First-principles data

Compound & Space group & Case & Functional & Remark & Result & measured \\
\hline
CuAu-ordered CuInS2 & P-4m2 & - & B3LYP & - & median energy of the optical transitions 6.374 eV & - \\
Zr3TiMoC5 & Cm & neutral C vacancy (site 3 of 5), 30-atom cell, from the pure elements & HSE06 & doubtful: it includes the strain energy of another functional's geometry & defect formation energy 0.6 eV & - \\
CaPt2Zn & C2/m, monoclinic & neutral interstitial H, vs. pure elements, 36 atoms/cell & r2SCAN+SOC & doubtful: it includes the strain energy of another functional's geometry & defect formation energy 0.1 eV & - \\
W4MoC5 & P-6m2, hexagonal & - & PBEsol & - & density of states within about 0.4 eV of the Fermi level 0.179 states/eV per atom; shear modulus (Hill average) 289.0 GPa; Young's modulus (Hill average) 699.5 GPa; elastic constant C11 720.6 GPa; elastic constant C12 238.2 GPa; elastic constant C13 187.6 GPa & - \\
Rh4Ni & I4/m, tetragonal & neutral missing Rh atom, 30 atoms/cell & r2SCAN & - & density of states within about 0.4 eV of the Fermi level 1.494 states/eV per atom & - \\
Mn2CrGeS6 & R3 & neutral Li interstitial, 30-atom cell & r2SCAN & - & density of states within about 0.4 eV of the Fermi level 0.299 states/eV per atom; spin polarisation near the Fermi level 53.98 %; net spin moment of the cell 31.89 μB; largest spin moment on one atom 4.062 μB & - \\
disodium peroxide & Cmce, orthorhombic & - & HSE06 & - & calculated widest gap near the Fermi level 4.468 eV; calculated gap between filled and empty levels 4.468 eV & - \\
Ca2RuCuO6 & R3 & - & PBEsol & - & volume 11 Å³/atom & - \\
La2FeSnO6 & R-3, rhombohedral & Y substitutional on La, substituted fraction x = 1/6 & PBEsol & not the ground state & net spin moment of the cell 12 μB; largest spin moment on one atom 3.457 μB & - \\
CsSbF4 & C2 & (100) surface, 3.8 Å film & HSE03 & - & calculated smallest direct gap 5.638 eV & - \\
HfZrAg & P4/nmm & - & r2SCAN & - & lattice constant a 3.139 Å; lattice constant c 12.71 Å & - \\
BaAl2Te4 & P4/nbm & (101) surface, 7.8 Å film & r2SCAN & - & surface energy 0.5 J/m2 & - \\
BiSb3Te6 & Pm & sheet, 1 layer & rev-vdW-DF2 & - & mean electron mass 0.09 m_e & - \\
Ca2RuAgO6 & R3, rhombohedral & Sr substitutional on Ca (site 1 of 2), substituted fraction x = 1/14 & PBEsol & - & net spin moment of the cell 7 μB; largest spin moment on one atom 0.784 μB & - \\
In3N2P & Cc, monoclinic & - & PBEsol & - & calculated gap between filled and empty levels 0.000 eV & - \\
AgCd2TlS4 & I-42m, tetragonal & - & MACE-MPA-0 (machine-learned potential) & - & elastic constant C44 20.11 GPa; Poisson's ratio (Hill average) 0.382; longitudinal speed of sound in a polycrystal 3.420 km/s; transverse speed of sound in a polycrystal 1.496 km/s; elastic Debye temperature 168.9 K & - \\
Zr4N5 & C2/m & neutral Zr vacancy (site 1 of 2), 27-atom cell, N-rich & r2SCAN & - & defect formation energy 2.6 eV & - \\
Ta3W4N7 & P-6m2, hexagonal & - & PBEsol & - & density of states within about 0.4 eV of the Fermi level 0.407 states/eV per atom & - \\
AuInSn & F-43m, cubic & - & HISS & doubtful & density of states within about 0.4 eV of the Fermi level 0.249 states/eV per atom & - \\
Ca2GdYLi4Pb4 & C2/m, monoclinic & - & vdW-DF2 & - & net moment 0.6 μB/atom & - \\
β-magnesium molybdate & - & In substitutional on Mg (site 1 of 2), substituted fraction x = 1/4 & HSE06 & - & calculated widest gap near the Fermi level 3.762 eV; calculated gap between filled and empty levels 0.298 eV; net spin moment of the cell 1 μB; largest spin moment on one atom 0.414 μB & undoped MgMoO4 (C2/m): band gap = 4.97 eV (single crystal, optical absorption edge) \\
YZrGe & - & (100)-oriented film, roughly 8 angstroms thick, using the ordered phase's crystallographic axes, outermost yttrium atoms replaced by dysprosium & PBEsol & - & work function 3.4 eV & - \\
U2SO3Cl4 & R3m, rhombohedral & - & HSE06+D3(BJ) & - & volume 21 Å³/atom & - \\
Ti2PdN(11-20) slab & P63/mmc, hexagonal & t_film = 7.4 Å & HSE06 & doubtful: it includes the strain energy of another functional's geometry & surface energy 2.2 J/m2 & - \\